Calculated properties

1. SrSeO4 (P21/c): HSE06 cell volume per atom 15 Å3/atom; vs measured: volume 14.52 Å³/atom (diffraction)
2. La3Ni2Cu3C (Cmcm), NM calculation: r2SCAN cell volume per atom 19 Å3/atom
3. Ba5Ga6O14 (Cmc21): HSE06 cell volume per atom 16 Å3/atom
4. Mo4N3 (C2/m): r2SCAN cell volume per atom 11 Å3/atom